Crystal	Space group	Functional	K0 [GPa]	expt.
H₆MnSc₂	Fm-3m, No. 225	DFT-r2SCAN	109	-
Sc5P4Se	I4/m	DFT-r2SCAN	101	-
LuMgRbS₃	Cmcm, No. 63	DFT-r2SCAN	30	-
As₂ScTi₃	I4mm, No. 107	r2SCAN+rVV10	128	-
K2CuSb	Cmcm	DFT-r2SCAN	20	-
Nowotny–Juza AsLiMg	-	r2SCAN+rVV10	52	-
ZnIn2SnP4	I-42m	DFT-r2SCAN	71	-
Sb₂Tc	Pnnm, No. 58	DFT-r2SCAN	113	-
DyMn6Sn6	P6/mmm	DFT-r2SCAN	65	-
Ge₂Pt₇Sn	I4/mmm, No. 139	DFT-r2SCAN	209	-
CdCu₂PbS₂Te₂	C2, No. 5	r2SCAN+rVV10	57	-
Be₃Pd₂Rh	P-3m1, No. 164	DFT-r2SCAN	202	-
U2Tc	Cmmm	DFT-r2SCAN	149	-
cupric chromate	Cmcm, No. 63	r2SCAN+U	82	-
ScZrCoSi2	C2/m	DFT-r2SCAN	142	-
C49 zirconium disilicide	-	DFT-r2SCAN	130	-
Cd2TeS	P3m1	r2SCAN+rVV10	50	-
O₁₅Sr₅Ta₄	P-3m1, No. 164	DFT-r2SCAN	137	-
Ga₂Sc₇Te₂	Imm2, No. 44	DFT-PBEsol	75	-
Hf₂O₅Se₂Tb₂	I4/mmm, No. 139	DFT-r2SCAN	126	-
CsGaS₂-mC16	-	r2SCAN+rVV10	19	-
MgNa₄Se₆Si₂	C2, No. 5	DFT-r2SCAN	31	-
L12 titanium trialuminide	Pm-3m, No. 221	DFT-r2SCAN	116	TiAl3 (I4/mmm): bulk modulus 97 GPa (ultrasonic pulse echo)
Er2Ir3Sn5	Cmc21	DFT-r2SCAN	126	-